| formula | space group | system | method | remark | result | expt. |
|---|---|---|---|---|---|---|
| VSe2 | P-3m1 | sheet, 4 layers | PBE | not the ground state | mean density of states in a window of roughly ±0.2 eV centred on EF 0.511 states/eV per atom; spin polarization ratio near the Fermi energy -4.64 %; largest single-site spin moment (m_max) 0.814 μ_B | - |
| MoSiC2 | R3m | Ga substituting for Si, 1 in 7 | r2SCAN | doubtful: the average over energy may be far from the value at the Fermi level itself, and can even change the other way | mean density of states in a window of roughly ±0.4 eV centred on EF 0.376 states/eV per atom | - |
| AlGaScYN4 | P2/m | - | HSE03 | doubtful: it includes the strain energy of another functional's geometry | energy of mixing ΔE_mix (reference states: YSc2AlN4 and YGa2AlN4, both in space group P2/m) 54.14 meV/atom | - |
| V2CO2 | I-4m2 | 2D form, N = 3 layers | PBE+D3(BJ) | - | work function φ 5.31 eV | - |
| w-BN | P63mc | (11-20) surface, 8.9 Å film | PBE | - | IP 6.62 eV | - |
| WTaS2Se2 | P3m1 | I substitutional on Se (next to 3 W), substitution level 1/8 | rVV10 | - | substitution energy 1.05 eV | - |
| MoWO6 | P4mm | - | r2SCAN | doubtful | electron effective mass 0.26 m0 | - |
| FeNiF4 | Cmmm | neutral F vacancy (next to 1 Fe and 2 Ni), 24-atom cell | PBE | doubtful: the moment doesn't fit the electron count, so bands are partly filled on this k-mesh | net magnetic moment of the simulation cell (spin only) 10.13 μ_B; largest single-site spin moment (m_max) 3.454 μ_B | - |
| PdNi | R-3m | (11-20) surface, 6.7 Å film | PBE | - | magnetic moment per atom 0.52 μB per atom | - |
| HgCuBa2S4 | P4/mmm | neutral Cu vacancy, 32 atoms per supercell, pure elements as reference | PBEsol | - | defect formation energy 0.81 eV | - |
| Zr3HfO8 | Immm | vanadium substitutional on Zr (site 1 of 2), substitution level 1/6 | vdW-DF-cx | doubtful: it includes the strain energy of another functional's geometry | substitution energy 4.02 eV | - |
| Hf2ThO6 | P-31m | - | HSE06 | - | calculated max. energy gap near EF 6.174 eV; calculated HOMO-LUMO gap 6.174 eV | - |
| Rb4HCl3 | P4/mmm | Se substitutional on Cl (site 1 of 2), substitution level 1/12 | LDA | - | net magnetic moment of the simulation cell (spin only) 1 μ_B; largest single-site spin moment (m_max) 0.532 μ_B | - |
| GaInP2 | P3m1 | (11-20) slab, film thickness 4.0 Å | PET-OMat-S (machine-learned potential) | - | surface energy per unit area 0.45 J m-2 | - |
| Co4NbTi | F-43m | neutral Co vacancy, 24 atoms per supercell, pure elements as reference | r2SCAN | doubtful: it includes the strain energy of another functional's geometry | defect formation energy 1.76 eV | - |
| Pt (platinum) | - | - | WC+SOC | - | mean density of states in a window of roughly ±0.2 eV centred on EF 1.647 states/eV per atom; ⟨vF⟩ 3.880 10⁵ m/s | - |
| Ti4Ba2PbSrO12 | I4/mmm | - | PBEsol | - | formation energy per atom -3.02 eV per atom | - |
| Pd2MoTiSi4 | P4/mmm | neutral Ti vacancy, 32-atom supercell | PBEsol | - | average outward relaxation of the first-neighbor shell around the defect -0.070 Å; maximum host-atom displacement 0.115 Å | - |
| HgMgS2 | R3m | Cl substitutional on S (next to 1 Hg and 3 Mg), substitution level 1/14 | PET-OMat-S (machine-learned potential) | - | substitution energy -0.52 eV | - |
| PdCo3 | Imm2 | (100) slab, film thickness 7.7 Å | r2SCAN | - | magnetic moment per atom 1.50 μB per atom | - |
| Sn3Rb | - | slab model of the (0001) surface, thickness of about 8 Å, with substitution of the outermost Rb by Ba | PBE | - | mean density of states in a window of roughly ±0.2 eV centred on EF 0.952 states/eV per atom | - |
| Ga2In2SSe3 | Cm | 2D form, 1-layer | LDA | doubtful | IP 6.10 eV | - |
| LiGaSe2 (lithium gallium diselenide) | - | slab model of the (11-20) surface, about 8 Å thick, orientation given in the ordered crystal's axes, with sulfur in place of the outermost selenium | HSE06 | - | IP 6.41 eV | - |
| Ti3Zn2O8 | R-3m | (0001) slab, film thickness 4.7 Å | LDA | - | electron affinity χ 4.33 eV | - |
| MoWN2 | P3m1 | - | LDA | - | mean density of states in a window of roughly ±0.4 eV centred on EF 0.397 states/eV per atom | - |
| elemental silicon-III | - | - | LDA | - | volume 17.9 Å³/atom | volume = 18.26 Å³/atom (diffraction) |
| ZrSiC2 | P6_3mc | (10-10) slab, film thickness 5.7 Å | PET-OMat-S (machine-learned potential) | - | surface energy per unit area 1.02 J m-2 | - |
| AlGaSb2 | R3m | - | PBE0@PBE | - | calculated E_gap 1.18 eV | - |
| YLa | R3m | - | PBE | - | a-axis lattice constant 3.688 Å; unit-cell parameter c 53.19 Å; mass per unit volume 5.433 g/cm^3; ⟨dNN⟩ 3.601 Å; shortest interatomic distance d_min 3.540 Å | - |
| Ru2LaRbO6 | P4/mmm | neutral O vacancy (site 1 of 3), 30-atom supercell | r2SCAN | doubtful | net magnetic moment of the simulation cell (spin only) 11.74 μ_B; largest single-site spin moment (m_max) 1.657 μ_B | - |
| GaSb (gallium(III) antimonide) | - | neutral Sb antisite on the Ga site, supercell of 32 atoms, under antimony-rich conditions | PBEsol+D3(BJ) | doubtful: it includes the strain energy of another functional's geometry | defect formation energy 1.23 eV | - |
| scheelite zirconium orthogermanate | - | (001) slab, film thickness 10.5 Å | PBEsol | - | electron affinity χ 3.77 eV | - |